MACE-MPA-0 (machine-learned potential) run on Al3PNSb (Imm2, no. 44) (remark: doubtful: it relaxed to a cell whose proportions differ from the given one's by over 8%) finished: modulus of rigidity (Hill average) = 27.04 GPa, Young's modulus (Voigt–Reuss–Hill average) = 73.96 GPa
DFT-PBEsol run on Ba2BiNbO6 (Amm2) finished: theoretical bandgap = 0.52 eV; vs experiment: Ba2BiNbO6 (double perovskite, R-3): band gap 2.8 eV (film, 300 K, UV-vis-NIR absorption)
PET-OMAD-S (machine-learned potential) run on Pb2GeSe3 (P-3m1) finished: modulus of rigidity (Hill average) = 25.28 GPa, Young's modulus (Voigt–Reuss–Hill average) = 65.28 GPa, second-order elastic constant C11 = 83.88 GPa, second-order elastic constant C12 = 25.61 GPa, second-order elastic constant C13 = 44.25 GPa, second-order elastic constant C33 = 73.28 GPa
DFT-PBE run on GaAl3O6 (R3), -1.2% biaxial strain in the (0001) plane finished: εzz (z normal to the (0001) plane) = 0.645 %
DFT-PBE run on Hf3Zr3TiN7 (I4mm, no. 107) finished: average volume per atom = 11.6 Å^3/atom
DFT-PBEsol run on BaPbTi2O6 (P4/mmm, no. 123), biaxially strained by +1% in the (110) plane finished: strain energy per atom = 2.609 meV atom⁻¹, average of the two in-plane principal stresses (tension taken as positive) = 3.586 GPa
DFT-PBE run on BaSrAs (Imm2, no. 44) finished: crystal density = 4.549 g/cm³, average distance from each atom to its closest neighbor = 3.262 angstrom, lattice parameter a = 4.973 angstrom, lattice parameter b = 5.042 angstrom, unit cell dimension c = 17.46 angstrom, mean As-site bond distance (CN = 9) = 3.496 angstrom
HSEsol run on hafnia (HfO2) (P4_2/mnm, no. 136), using the TiO2 cell parameters finished: theoretical minimum vertical band gap = 5.871 eV; vs experiment: unstrained HfO2 (phase not stated): smallest direct gap 5.9 eV
AM05 run on SiC (P63/mmc) finished: average DOS within approximately ±0.2 eV of the Fermi level = 0.113 states/eV per atom
SevenNet-l3i5 (machine-learned potential) run on SiGe3O8 (Pmmm, no. 47) finished: energy relative to the Immm ordering = 9.903 meV atom⁻¹
DFT (r2SCAN) run on SnZr2CGe2 (I-4m2), -4.5% biaxial strain in the (001) plane finished: average DOS within approximately ±0.2 eV of the Fermi level = 0.443 states/eV per atom, strain energy per atom = 22.31 meV atom⁻¹, average of the two in-plane principal stresses (tension taken as positive) = -3.141 GPa
DFT (LDA) run on Mn3NiCu2Al6 (P2/m, no. 10) (remark: doubtful: it includes the strain energy of another functional's geometry) finished: ΔEf = -0.26 eV/atom
DFT (LDA) run on cubic perovskite calcium hafnate (Pm-3m, no. 221) finished: theoretical minimum vertical band gap = 3.767 eV
DFT-PBE run on Cd2MgS2Se (Imm2, no. 44) finished: me* = 0.16 m₀
DFT-PBE run on TaVS5 (I4mm, no. 107) finished: crystal density = 2.918 g/cm³, average distance from each atom to its closest neighbor = 2.236 angstrom, lattice parameter a = 6.320 angstrom, unit cell dimension c = 11.17 angstrom, mean S-site bond distance (CN = 2) = 2.290 angstrom
DFT (r2SCAN) run on PtSSe, sheet finished: theoretical minimum vertical band gap = 1.881 eV
DFT-PBEsol run on Sn3GeSSe7, sheet, strained +1% along both in-plane axes (remark: doubtful) finished: ionization potential = 6.01 eV
HSE03 run on β-silver telluride finished: theoretical bandgap = 0.00 eV; vs experiment: band gap 0.05 eV
PET-OMAD-S (machine-learned potential) run on TaWMoP3 (P3m1, no. 156) finished: second-order elastic constant C44 = 184.0 GPa, Hill-averaged Poisson ratio = 0.274, isotropic aggregate VP = 5.956 km s⁻¹, polycrystalline shear wave velocity = 3.324 km s⁻¹, θD from elastic constants = 451.3 K
SevenNet-l3i5 (machine-learned potential) run on WMoO6 (P4/nmm, no. 129), biaxially strained by -0.5% in the (001) plane finished: average volume per atom = 14.5 Å^3/atom
DFT-PBEsol run on TaMoN (P4/nmm) finished: average DOS within approximately ±0.2 eV of the Fermi level = 0.251 states/eV per atom, Drude plasma energy ħω_p averaged over directions = 5.658 eV, free-carrier plasma energy in the ab plane = 6.737 eV, Drude plasma energy ħω_p along the c axis = 2.293 eV, (ρλ)_avg over directions = 12.79 10⁻¹⁶ Ω m², bulk resistivity × MFP, basal plane = 9.084 10⁻¹⁶ Ω m²
PBE+U run on Dy6Eu4Si17 (Imm2, no. 44) finished: average volume per atom = 21.1 Å^3/atom
DFT-PBEsol run on ThCr2Si2-type LaCo2P2, antiferromagnetic order between adjacent (001) planes finished: average DOS within approximately ±0.4 eV of the Fermi level = 0.783 states/eV per atom, largest local magnetic moment (spin contribution) = 0.291 Bohr magnetons, energy relative to the ferromagnetically initialized state = 0.38 meV per Co atom; vs experiment: LaCo2P2 (I4/mmm): ordered moment 0.44 μB (for Co, by neutron diffraction, on a polycrystal)
DFT-PBE run on Al3P2As (P3m1, no. 156) finished: theoretical minimum vertical band gap = 2.316 eV